Computed values

- MoO(PO$_{4}$) [P4/n]: r2SCAN largest atom-resolved magnetic moment 0.40 μB, magnetic polarization J 0.00 T, magnetic energy difference ΔE = E$_{other}$ − E$_{FM}$ (lowest-energy other order) -1 meV per magnetic atom
- Ba$_{8}$Hf$_{6}$O$_{19}$(O$_{2}$) [C2]: r2SCAN calculated lowest direct bandgap 4.06 eV
- BaLa2Fe2O7 [I4/mmm]: r2SCAN+U B$_{0}$ 159 GPa
- Ti$_{3}$CdTlB$_{4}$ [R3m]: r2SCAN D$_{calc}$ 7.46 g/cc, E$_{coh}$ 5.38 eV/atom, density of states at the Fermi level 0.308 per eV per atom
- Sn$_{4}$SbTe$_{2}$ [R$\bar{3}$m]: PBEsol E$_{form}$ -0.12 eV/atom
- InIrTeS$_{3}$ [P3m1]: r2SCAN+rVV10 net magnetization 0.00 μB per atom
- chalcopyrite cadmium silicon diarsenide: HSE06 with spin-orbit coupling where it matters, at 300 K density of states effective mass of holes calculated with the HSE06 hybrid functional 0.29 m_e
- Pd$_{2}$Hg$_{5}$ [Ibam]: r2SCAN D$_{calc}$ 14.20 g/cc, E$_{hull}$ (compound itself excluded from the hull) 124 meV per atom, E$_{coh}$ 1.53 eV/atom, density of states at the Fermi level 0.38 per eV per atom
- MgRhIr$_{2}$O$_{8}$ [Immm]: r2SCAN shear modulus 98 GPa, Young's modulus 256 GPa
- Zr$_{16}$Co$_{2}$As$_{17}$ [P$\bar{3}$m1]: r2SCAN average surface energy γ$_{avg}$ of the Wulff particle 0.61 J/m2, largest {hkl} Wulff area fraction 68 %, flatness of the equilibrium crystal habit 3.82, elongation of the equilibrium crystal habit 1, equilibrium crystal shape (ECS) sphericity Ψ 0.66, formation energy at a particle size of 5 nm -1.044 eV/atom
- MgO [Fm-3m]: r2SCAN's harmonic phonons band-gap ZPR (fixed lattice, r2SCAN phonons) -562 meV, fixed-cell band-gap renormalisation at 300 K using r2SCAN phonons -619 meV
- Ni$_{2}$In$_{2}$Ge [P$\bar{3}$m1]: r2SCAN D$_{calc}$ 8.58 g/cc, E$_{hull}$ (compound itself excluded from the hull) 59 meV per atom, E$_{coh}$ 3.75 eV/atom, density of states at the Fermi level 0.33 per eV per atom
- Y2AgAlO5 [P-6m2]: evGW0 from r2SCAN minimum direct band gap (evGW0) 5.49 eV
- Ta$_{5}$Te$_{4}$ [I4/m]: PBEsol E$_{form}$ -0.19 eV/atom
- Mg$_{2}$GeSiN$_{4}$ [Pc]: G0W0 with spin-orbit coupling calculated E$_{gap}$ 5.49 eV
- Ba2ZnH6 [P-3m1]: r2SCAN+rVV10 D$_{calc}$ 4.86 g/cc, E$_{hull}$ (compound itself excluded from the hull) 39 meV per atom, E$_{coh}$ 2.73 eV/atom
- ScGaAl$_{2}$O$_{6}$ [Pna2$_{1}$]: r2SCAN shear modulus 72 GPa, Young's modulus 191 GPa
- NaFeS$_{2}$ [P$\bar{4}$m2]: r2SCAN+rVV10 D$_{calc}$ 2.64 g/cc, E$_{hull}$ (compound itself excluded from the hull) 95 meV per atom, E$_{coh}$ 3.88 eV/atom
- Hf$_{3}$Ti$_{3}$C$_{2}$N$_{3}$ [Cm]: r2SCAN D$_{calc}$ 9.44 g/cc, E$_{hull}$ (compound itself excluded from the hull) 59 meV per atom, E$_{coh}$ 7.18 eV/atom, density of states at the Fermi level 0.31 per eV per atom
- ZnGa$_{2}$SiAs$_{4}$ [I$\bar{4}$2m]: HSE06 calculated lowest direct bandgap 1.68 eV, calculated E$_{g}$^SOC 1.59 eV
- C7N2S2F5 [C2/c]: an optimally tuned hybrid calculated E$_{gap}$ 2.90 eV
- Ba$_{7}$Ru$_{8}$O$_{32}$ [P$\bar{4}$]: r2SCAN cell volume per atom 17.0 Å^3/atom
- ZrNb$_{2}$C$_{2}$ [Immm]: r2SCAN ρ$_{ph}$(300 K) along the best-conducting direction (r2SCAN) 11.98 micro-ohm cm, ρ$_{max}$/ρ$_{min}$ over crystal directions in r2SCAN 3.65, phonon-limited resistivity at 77 K from the Ziman formula (r2SCAN) 1.69 micro-ohm cm, temperature coefficient of resistivity (TCR) due to electron-phonon scattering at 300 K, calculated with r2SCAN 0.443 % per K, Drude momentum relaxation time at T = 300 K calculated with r²SCAN 16.5 fs, r2SCAN plasma frequency 4.10 eV
- Nb3Si5As [C2], (001) surface: r2SCAN adsorption energy of intact H$_{2}$ (r²SCAN) -0.54 eV
- RhIn$_{3}$ [P4$_{2}$/mnm]: r2SCAN B$_{0}$ 88 GPa
- 33R-carborundum [R3m]: HSE06 calculated lowest direct bandgap 4.61 eV, D$_{calc}$ 3.24 g/cc, E$_{hull}$ (compound itself excluded from the hull) -157 meV per atom [experiment: SiC (6H, P63mc): density 3.21 g/cm³ (calculated from cell, X-ray); SiC (cubic, F-43m): smallest direct gap 6.0 eV (300 K)]
- ZnFeCr$_{4}$O$_{8}$ [F222]: r2SCAN+U cell volume per atom 10.4 Å^3/atom
- CuTaO$_{3}$(110) surface [C2/m], on: cation: r2SCAN H$_{2}$O adsorption energy at a metal or metalloid cation site -0.81 eV, NH$_{3}$ adsorption energy at a metal or metalloid cation site -1.11 eV, adsorption energy difference (H$_{2}$O minus NH$_{3}$) at a metal or metalloid cation site 0.29 eV
- In$_{4}$TiSe$_{4}$S$_{4}$ [R3m], point defect $\mathrm{Ag_{i}}$: r2SCAN+rVV10 (remark: may include the filling of a band) single-atom silver binding energy in the host -0.48 eV
- InBr [Cmcm]: r2SCAN+rVV10 cell volume per atom 31.1 Å^3/atom [experiment: volume 32.67 Å³/atom (diffraction)]
- Li$_{2}$Mg$_{2}$O$_{3}$ [R$\bar{3}$m]: HSE06 calculated lowest direct bandgap 6.66 eV
- Ga$_{2}$AlP$_{3}$ [P3m1]: r2SCAN D$_{calc}$ 3.53 g/cc, E$_{hull}$ (compound itself excluded from the hull) 1 meV per atom, E$_{coh}$ 3.84 eV/atom